First-principles data

tetragonal Mn₂Sb (P4/nmm, no. 129) by r2SCAN (remark: the magnetic order is undecided) → largest site-resolved magnetic moment 4.24 μ_B, magnetic polarization J 0.18 T, magnitude of the spin polarisation P at the Fermi energy 52 %, ferromagnetic stabilization energy relative to the lowest competing magnetic order -70 meV per magnetic atom [experimental value: ordered moment = 3.9 μB (for Mn, site II, neutron diffraction), saturation magnetisation = 0.29 T (tetragonal Fe2As type, 298 K)]
LuUO4 (P4/mmm) by r2SCAN (remark: the magnetic order is undecided) → largest site-resolved magnetic moment 0.96 μ_B, magnetic polarization J 0.16 T, magnitude of the spin polarisation P at the Fermi energy 100 %, ferromagnetic stabilization energy relative to the lowest competing magnetic order 0.0 meV per magnetic atom
HgPt₇O₁₆ (C2/m, no. 12) by r2SCAN (remark: the magnetic order is undecided) → largest site-resolved magnetic moment 0.17 μ_B, magnetic polarization J 0.07 T, magnitude of the spin polarisation P at the Fermi energy 4 %, ferromagnetic stabilization energy relative to the lowest competing magnetic order 1 meV per magnetic atom
La₄Ni₂ZnSn (I4/mcm, no. 140) by r2SCAN (remark: the magnetic order is undecided) → largest site-resolved magnetic moment 0.12 μ_B, magnetic polarization J 0.01 T, magnitude of the spin polarisation P at the Fermi energy 0.0 %, ferromagnetic stabilization energy relative to the lowest competing magnetic order 0.7 meV per magnetic atom
Eu₂NF₂ (P3m1, no. 156) by r2SCAN → largest site-resolved magnetic moment 6.39 μ_B, magnetic polarization J 1.91 T, magnitude of the spin polarisation P at the Fermi energy 100 %, ferromagnetic stabilization energy relative to the lowest competing magnetic order 24 meV per magnetic atom
FeBe₃Al₂ (R3̄m, no. 166) by r2SCAN → largest site-resolved magnetic moment 0.54 μ_B, magnetic polarization J 0.08 T, magnitude of the spin polarisation P at the Fermi energy 8 %, ferromagnetic stabilization energy relative to the lowest competing magnetic order 6 meV per magnetic atom
ZrNb (Pm3̄m, no. 221) by r2SCAN → largest site-resolved magnetic moment 0.95 μ_B, magnetic polarization J 0.00 T, magnitude of the spin polarisation P at the Fermi energy 0.0 %, ferromagnetic stabilization energy relative to the lowest competing magnetic order -20 meV per magnetic atom
BaOsF6 (R-3) by r2SCAN (remark: the magnetic order is undecided) → largest site-resolved magnetic moment 1.03 μ_B, magnetic polarization J 0.20 T, ferromagnetic stabilization energy relative to the lowest competing magnetic order 1 meV per magnetic atom
ScZrV2Ge2 (P4mm) by r2SCAN → largest site-resolved magnetic moment 1.12 μ_B, magnetic polarization J 0.00 T, magnitude of the spin polarisation P at the Fermi energy 0.0 %, ferromagnetic stabilization energy relative to the lowest competing magnetic order -27 meV per magnetic atom
La₃CuHfS₇ (P6₃, no. 173) by r2SCAN (remark: the magnetic order is undecided) → largest site-resolved magnetic moment 0.08 μ_B, magnetic polarization J 0.00 T, magnitude of the spin polarisation P at the Fermi energy 51 %, ferromagnetic stabilization energy relative to the lowest competing magnetic order 1 meV per magnetic atom
Sr₄CuGaSi₂ (Amm2, no. 38) by r²SCAN+rVV10 → largest site-resolved magnetic moment 0.04 μ_B, magnetic polarization J 0.04 T, magnitude of the spin polarisation P at the Fermi energy 29 %
Fe2PdSb2Te4 (P21/c) by r²SCAN+rVV10 → largest site-resolved magnetic moment 2.14 μ_B, magnetic polarization J 0.00 T, magnitude of the spin polarisation P at the Fermi energy 0.0 %, ferromagnetic stabilization energy relative to the lowest competing magnetic order -31 meV per magnetic atom
cubic perovskite BaMoO₃ (Pm3̄m, no. 221) by r2SCAN → largest site-resolved magnetic moment 0.82 μ_B, magnetic polarization J 0.00 T, magnitude of the spin polarisation P at the Fermi energy 0.0 %, ferromagnetic stabilization energy relative to the lowest competing magnetic order -112 meV per magnetic atom
Co₂Ni₄Zn₃ (P2/m, no. 10) by r2SCAN → largest site-resolved magnetic moment 2.10 μ_B, magnetic polarization J 0.00 T, magnitude of the spin polarisation P at the Fermi energy 0.0 %, ferromagnetic stabilization energy relative to the lowest competing magnetic order -11 meV per magnetic atom
ReMn₂Os₅ (Amm2, no. 38) by r2SCAN → largest site-resolved magnetic moment 2.67 μ_B, magnetic polarization J 0.31 T, magnitude of the spin polarisation P at the Fermi energy 34 %, ferromagnetic stabilization energy relative to the lowest competing magnetic order 17 meV per magnetic atom
Cr₃AlB₄ (Pmmm, no. 47) by r2SCAN (remark: the magnetic order is undecided) → largest site-resolved magnetic moment 1.53 μ_B, magnetic polarization J 0.00 T, magnitude of the spin polarisation P at the Fermi energy 0.0 %, ferromagnetic stabilization energy relative to the lowest competing magnetic order -0.9 meV per magnetic atom
CrVO₅ (Cm, no. 8) by r2SCAN → largest site-resolved magnetic moment 0.72 μ_B, magnetic polarization J 0.00 T, ferromagnetic stabilization energy relative to the lowest competing magnetic order -1 meV per magnetic atom
Gd₂CBr₂ (P3̄m1, no. 164) by r²SCAN+rVV10 (remark: the magnetic order is undecided) → largest site-resolved magnetic moment 6.95 μ_B, magnetic polarization J 1.34 T, ferromagnetic stabilization energy relative to the lowest competing magnetic order 0.0 meV per magnetic atom
YbPdSb (F-43m) by r²SCAN+rVV10 → largest site-resolved magnetic moment 0.48 μ_B, magnetic polarization J 0.00 T, magnitude of the spin polarisation P at the Fermi energy 0.0 %, ferromagnetic stabilization energy relative to the lowest competing magnetic order -2 meV per magnetic atom [experimental value: ordered moment = 1.3 μB (for Yb, 0.05 K, 170Yb Mössbauer spectroscopy)]
antiperovskite Fe₃SnC (Pm3̄m, no. 221) by r2SCAN → largest site-resolved magnetic moment 2.20 μ_B, magnetic polarization J 0.00 T, magnitude of the spin polarisation P at the Fermi energy 0.0 %, ferromagnetic stabilization energy relative to the lowest competing magnetic order -63 meV per magnetic atom
BaGd₃Pt₄ (Pmmn, no. 59) by r2SCAN (remark: the magnetic order is undecided) → largest site-resolved magnetic moment 7.10 μ_B, magnetic polarization J 1.31 T, magnitude of the spin polarisation P at the Fermi energy 5 %, ferromagnetic stabilization energy relative to the lowest competing magnetic order 4 meV per magnetic atom
Sr2NdNi4 (R-3m) by r2SCAN (remark: 4f moments left out; the magnetic order is undecided) → largest site-resolved magnetic moment 0.34 μ_B, magnetic polarization J 0.00 T, magnitude of the spin polarisation P at the Fermi energy 0.0 %, ferromagnetic stabilization energy relative to the lowest competing magnetic order -2.3 meV per magnetic atom
Pd2Pt2Te (Cmcm) by r2SCAN (remark: the magnetic order is undecided) → largest site-resolved magnetic moment 0.13 μ_B, magnetic polarization J 0.02 T, magnitude of the spin polarisation P at the Fermi energy 2 %, ferromagnetic stabilization energy relative to the lowest competing magnetic order -0.1 meV per magnetic atom
NiBN (P3̄m1, no. 164) by r2SCAN (remark: the magnetic order is undecided) → largest site-resolved magnetic moment 0.82 μ_B, magnetic polarization J 0.33 T, magnitude of the spin polarisation P at the Fermi energy 79 %, ferromagnetic stabilization energy relative to the lowest competing magnetic order 0.0 meV per magnetic atom
Pr₂Co₂I (P6₃/mmc, no. 194) by r2SCAN (remark: 4f moments left out; the magnetic order is undecided) → largest site-resolved magnetic moment 1.72 μ_B, magnetic polarization J 0.24 T, magnitude of the spin polarisation P at the Fermi energy 33 %, ferromagnetic stabilization energy relative to the lowest competing magnetic order 3 meV per magnetic atom
Fe₂AsP (P2₁/m, no. 11) by r2SCAN → largest site-resolved magnetic moment 1.62 μ_B, magnetic polarization J 0.00 T, magnitude of the spin polarisation P at the Fermi energy 0.0 %, ferromagnetic stabilization energy relative to the lowest competing magnetic order -122 meV per magnetic atom
Heusler Co₂ZrSn by PBE → largest site-resolved magnetic moment 1.10 μ_B, magnetic polarization J 0.37 T, magnitude of the spin polarisation P at the Fermi energy 100 %, ferromagnetic stabilization energy relative to the lowest competing magnetic order 81 meV per magnetic atom [experimental value: saturation moment per atom = 0.378 μB (L2_1)]
PuMgNi (Cmcm, no. 63) by r2SCAN (remark: the magnetic order is undecided) → largest site-resolved magnetic moment 4.75 μ_B, magnetic polarization J 0.98 T, magnitude of the spin polarisation P at the Fermi energy 55 %, ferromagnetic stabilization energy relative to the lowest competing magnetic order 0.0 meV per magnetic atom
Th₃BS (P3m1, no. 156) by r²SCAN+rVV10 → largest site-resolved magnetic moment 0.14 μ_B, magnetic polarization J 0.11 T, magnitude of the spin polarisation P at the Fermi energy 32 %, ferromagnetic stabilization energy relative to the lowest competing magnetic order 23 meV per magnetic atom
CoNi4Ga5 (R-3m) by r2SCAN → largest site-resolved magnetic moment 1.15 μ_B, magnetic polarization J 0.12 T, magnitude of the spin polarisation P at the Fermi energy 2 %, ferromagnetic stabilization energy relative to the lowest competing magnetic order 7 meV per magnetic atom
MgMnAu₅Zn₃ (P6₃mc, no. 186) by r2SCAN (remark: the magnetic order is undecided) → largest site-resolved magnetic moment 4.18 μ_B, magnetic polarization J 0.30 T, magnitude of the spin polarisation P at the Fermi energy 10 %, ferromagnetic stabilization energy relative to the lowest competing magnetic order 2 meV per magnetic atom
SrAuN (C2/m, no. 12) by r²SCAN+rVV10 → largest site-resolved magnetic moment 0.08 μ_B, magnetic polarization J 0.05 T, magnitude of the spin polarisation P at the Fermi energy 39 %, ferromagnetic stabilization energy relative to the lowest competing magnetic order 7 meV per magnetic atom